## C15 YIr2 in Fd-3m
r2SCAN meta-GGA results
lattice parameter a: 7.539 Å
expt.: a = 7.526 Å (MgCu2 type (C15))

## Heusler Rh2CuSn in Fm-3m
BLYP results
lattice parameter a: 6.331 Å
expt.: a = 6.146 Å (L21 Heusler, powder, 298 K)

## defect chalcopyrite HgIn2Te4
HSE06+D3 results
lattice parameter a: 6.171 Å
unit cell dimension c: 12.258 Å
expt.: a = 6.186, c = 12.37 Å (defect chalcopyrite, 298 K, structure assignment marked uncertain)

## D022 NbAl3 in I4/mmm
rev-vdW-DF2 results
lattice parameter a: 3.840 Å
unit cell dimension c: 8.613 Å
expt.: a = 3.848, c = 8.615 Å (tetragonal)

## NH4Cl phase III
MS2 results
lattice parameter a: 3.839 Å

## Li2In2GeSe6 in Cc
vdW-DF3-opt2 results
lattice parameter a: 12.757 Å
length of lattice vector b: 7.438 Å
unit cell dimension c: 12.728 Å
beta: 110.28 deg
expt.: a = 12.723, b = 7.453, c = 12.67 Å (single crystal, 296 K, single-crystal diffraction, on the paper's own axes)

## half-Heusler TiPtSn in F-43m
AM05 results
lattice parameter a: 6.149 Å
expt.: a = 6.16 Å (diffraction)

## KOH in P21/c
revPBE+D3 results
lattice parameter a: 5.667 Å
length of lattice vector b: 3.966 Å
unit cell dimension c: 7.953 Å
beta: 110.82 deg
expt.: a = 5.947 Å (77 K, neutron powder diffraction, on the paper's own axes)

## Hg3Se2Br2 in C2/m
revTPSS results
lattice parameter a: 17.757 Å
length of lattice vector b: 9.553 Å
unit cell dimension c: 9.967 Å
beta: 90.78 deg
expt.: a = 17.529, b = 9.408, c = 9.775 Å (on the paper's own axes)

## C14 ScFe2
BLYP results
lattice parameter a: 4.963 Å
unit cell dimension c: 8.130 Å
expt.: a = 4.974, c = 8.135 Å (300 K, powder XRD)

## BaZnOS in Cmcm
vdW-DF-cx results
lattice parameter a: 3.927 Å
length of lattice vector b: 12.767 Å
unit cell dimension c: 6.059 Å
expt.: a = 3.962, b = 12.854, c = 6.117 Å (240 K, diffraction, on the paper's own axes)

## BiO(IO3) in Pca21
SCAN results
lattice parameter a: 5.635 Å
length of lattice vector b: 11.069 Å
unit cell dimension c: 5.724 Å
expt.: a = 5.658, b = 11.039, c = 5.748 Å (296 K, diffraction, on the paper's own axes)

## ThO2 in Fm-3m
r²SCAN0 results
lattice parameter a: 5.582 Å
expt.: a = 5.6 Å

## Cu2ZnSiS4 in Pmn21
vdW-DF3-opt2 results
lattice parameter a: 7.325 Å
length of lattice vector b: 6.415 Å
unit cell dimension c: 6.134 Å
expt.: a = 7.437, b = 6.4, c = 6.139 Å (296 K, diffraction, on the paper's own axes)

## KNb3O8 in Cmcm
BEEF-vdW results
lattice parameter a: 3.819 Å
length of lattice vector b: 21.770 Å
unit cell dimension c: 9.125 Å
expt.: a = 3.799, b = 21.16, c = 8.903 Å (diffraction, on the paper's own axes)

## orthorhombic BeSiN2 in Pna21
revPBE results
lattice parameter a: 5.023 Å
length of lattice vector b: 5.803 Å
unit cell dimension c: 4.723 Å
expt.: a = 4.977, b = 5.747, c = 4.674 Å (diffraction, on the paper's own axes)

## chalcopyrite CdGeP2
PBE0 results
lattice parameter a: 5.756 Å
unit cell dimension c: 10.833 Å
expt.: a = 5.74, c = 10.776 Å (chalcopyrite, 298 K)

## LaRhO3 in Pnma
r²SCAN0 results
lattice parameter a: 5.662 Å
length of lattice vector b: 7.864 Å
unit cell dimension c: 5.514 Å
expt.: a = 3.94 Å (perovskite type, on the paper's own axes)

## tetragonal TlS in I4/mcm
vdW-DF3-opt2 results
lattice parameter a: 7.768 Å
unit cell dimension c: 6.892 Å
expt.: a = 7.77, c = 6.79 Å (TlSe type, polycrystal, X-ray diffraction)

## Ca2Ta2O7 in C2
DFT (PBE) results
lattice parameter a: 12.826 Å
length of lattice vector b: 7.449 Å
unit cell dimension c: 42.894 Å
beta: 95.68 deg

## CuSe3Br in Pmna
AM05 results
lattice parameter a: 14.275 Å
length of lattice vector b: 4.990 Å
unit cell dimension c: 7.431 Å
expt.: a = 14.363, b = 4.488, c = 7.696 Å (diffraction, on the paper's own axes)

## Cu2NiSn in Fm-3m
vdW-DF3-opt2 results
lattice parameter a: 6.031 Å
expt.: a = 5.984 Å (D0_3)

## alpha-spodumene (LiAlSi2O6)
HSE06+D3 results
lattice parameter a: 9.438 Å
length of lattice vector b: 8.309 Å
unit cell dimension c: 5.186 Å
beta: 110.47 deg
expt.: a = 9.474, b = 8.39, c = 5.219 Å (powder, 295 K, X-ray diffraction, on the paper's own axes)

## farringtonite (Mg3(PO4)2)
r²SCAN0 results
lattice parameter a: 5.059 Å
length of lattice vector b: 8.157 Å
unit cell dimension c: 8.794 Å
beta: 120.87 deg
expt.: a = 5.075, b = 8.236, c = 8.831 Å (powder XRD, on the paper's own axes)

## LuSi in Cmcm
AM05 results
lattice parameter a: 4.097 Å
length of lattice vector b: 10.168 Å
unit cell dimension c: 3.722 Å
expt.: a = 4.15, c = 3.75 Å (on the paper's own axes)

## KAsSe2 in Cc
r²SCAN0 results
lattice parameter a: 7.819 Å
length of lattice vector b: 10.819 Å
unit cell dimension c: 12.676 Å
beta: 107.55 deg

## sodalite-type Ca4Al6WO16 in I-43m
optB88-vdW results
lattice parameter a: 9.393 Å
expt.: a = 9.29 Å (diffraction)

## Hf5Sn3 in P63/mcm
r2SCAN meta-GGA results
lattice parameter a: 8.399 Å
unit cell dimension c: 5.701 Å
expt.: a = 8.376, c = 5.737 Å (diffraction)

## olivine Tm2ZnS4
HSE06 hybrid DFT results
lattice parameter a: 13.330 Å
length of lattice vector b: 7.762 Å
unit cell dimension c: 6.275 Å
expt.: a = 13.308, b = 7.769, c = 6.285 Å (diffraction, on the paper's own axes)

## cubic perovskite SrGeO3
rVV10 results
lattice parameter a: 3.876 Å

## ceria (CeO2)
DFT (PBE) results
lattice parameter a: 5.464 Å
expt.: a = 5.411 Å (cerianite)

## CuSCN in Pbca
HSEsol results
lattice parameter a: 6.592 Å
length of lattice vector b: 10.923 Å
unit cell dimension c: 7.181 Å
expt.: a = 6.662, b = 10.994, c = 7.224 Å (diffraction, on the paper's own axes)